DFT results

Ge3HfO8 (space group P-42m) by DFT-r2SCAN => hole mass (harmonic mean over directions) 1.749 m_e
indium aluminum antimonide InAl2Sb3 (space group Cm) by DFT-PBEsol => volume 31.0 Å³/atom
NiAs-type BiRh by DFT-PBE => density of states within about 0.2 eV of the Fermi level 0.659 states/eV per atom, mean Fermi velocity 5.978 10⁵ m/s, Drude plasma energy (mean over directions) 6.065 eV, Drude plasma energy (in the basal plane) 6.373 eV, Drude plasma energy (along c) 5.396 eV, resistivity times mean free path, ρλ (mean over directions) 9.193 10⁻¹⁶ Ω m²
hafnium vanadium oxide HfV2O6 (space group C222), -3% (100) biaxial strain by DFT-r2SCAN => magnetic moment 0.22 μB/atom
Ti-Co-Al compound TiCo2Al2 (space group I4/mmm) by DFT (LDA) => magnetic moment 0.46 μB/atom
thallium monoselenide (space group P6_3/mmc), wurtzite-type initial configuration by PET-OMAD-S (machine-learned potential) => volume 32.2 Å³/atom [measured: TlSe (I4/mcm): volume = 28.02 Å³/atom (diffraction)]
vanadium tungsten nitride VWN2 (space group P-3m1) by PET-OMat-S (machine-learned potential) => elastic constant C44 284.3 GPa, Poisson's ratio (Hill average) 0.228, longitudinal speed of sound in a polycrystal 7.577 km/s, transverse speed of sound in a polycrystal 4.498 km/s, elastic Debye temperature 700.4 K
indium gallium aluminum arsenide InGa3Al2As6 (space group P3m1), +0.5% (11-20) biaxial strain by DFT-r2SCAN => strain normal to the (11-20) plane -0.288 %
calcium titanium tin oxide Ca2TiSnO6 (space group P4mm) by rVV10 (remark: doubtful: the cell is unstable against strain in DFT) => elastic constant C11 195.7 GPa, elastic constant C12 91.30 GPa, elastic constant C13 73.46 GPa, elastic constant C33 66.25 GPa, elastic constant C44 -39.27 GPa
Fe-Co-Ni compound Fe3Co2Ni7 (space group Pmmm) by EAM (force field) => volume 11.1 Å³/atom
SnGe2Si (space group Cm), +3% uniaxial strain along [100] by DFT-PBE => lattice constant a 14.25 Å, lattice constant b 4.171 Å, lattice constant c 7.206 Å, density 4.605 g/cm³, mean distance to the nearest neighbour 2.525 Å, shortest distance from Si to its first shell of neighbours 2.472 Å
SSe2Zn3 (space group I-4m2), -3% [001] uniaxial strain by DFT-PBEsol (remark: without LO-TO splitting) => highest zone-center phonon 294 cm-1
Mo2SeTe3 (space group P3m1), +2% [0001] uniaxial strain by rVV10 => lowest optical phonon at the zone centre (negative if imaginary) 19.74 cm⁻¹
Ba2Ca2HgO8Pd3 (space group P4/mmm) by DFT-PBEsol => volume 15.7 Å³/atom
hexagonal MnFeP (space group P-62m) by PET-OMat-S (machine-learned potential) => volume 11.3 Å³/atom
hexagonal sodium antimonide by DFT-PBEsol (remark: without LO-TO splitting) => highest zone-center phonon 200 cm-1
magnesium zinc oxide MgZnO2 (space group Pm), -1% (001) biaxial strain by DFT-PBE => volume 9.8 Å³/atom
GeSi6 (space group R3m), -1% (0001) biaxial strain by DFT-PBEsol => lattice constant a 3.827 Å, lattice constant c 66.51 Å, density 2.847 g/cm³, mean distance to the nearest neighbour 2.349 Å, shortest distance from Ge to its first shell of neighbours 2.363 Å, longest distance from Ge to its first shell of neighbours 2.397 Å
cesium potassium ruthenium fluoride CsKRuF6 (space group F-43m) by PW91 => largest spin moment on one atom 1.508 μB
CdZnSSe (space group P3m1), +1.5% biaxial strain in the (11-20) plane by HSE06@PBE => calculated band gap 1.48 eV [measured: Cd0.5Zn0.5S0.5Se0.5 (wurtzite, P63mc): band gap = 2.45 eV (film, 300 K, optical transmission)]
S2Se3Te3Zn8 (space group Pm) by DFT-PBEsol => electron effective mass 0.08 m_e
niobium zirconium nitride Nb2ZrN3 (space group P2/m), at the lattice parameters of Hf2ZrN3 by DFT-PBEsol => density of states within about 0.4 eV of the Fermi level 0.445 states/eV per atom
GeN4Pb2Si (space group P3m1) by HSE06@PBE => calculated band gap 1.43 eV
AsCa2H (space group P-6m2), P = 6 GPa by LAK => electron effective mass 1.45 m_e